| Crystal | Space group | System | Functional | Volume [Å³ per atom] | experiment |
|---|---|---|---|---|---|
| Al3Ta3N8 | Pm | (001) plane strained biaxially by -1.5% | MACE-MPA-0 (machine-learned potential) | 13.1 | - |
| wurtzite CdS | P63mc | - | Stillinger-Weber (force field) | 24.8 | volume 25.12 Å³/atom (diffraction) |
| Pb2CGe | Cm | - | GGA-PBEsol | 23.7 | - |
| Ga3As2Sb | Cm | - | r²SCAN | 24.8 | - |
| ordered Zr0.5Ti1.5VN3 | Pmm2 | - | PET-MAD-S 1.6 (machine-learned potential) | 9.7 | - |
| W2GeSi3 | Cmmm | -3% uniaxial strain along [100] | r²SCAN | 13.6 | - |
| PbVCSn | P3m1 | - | LDA | 19.8 | - |
| Ge4SSeTe2 | Pm | -0.8% biaxial strain in the (001) plane | optB88-vdW | 26.9 | - |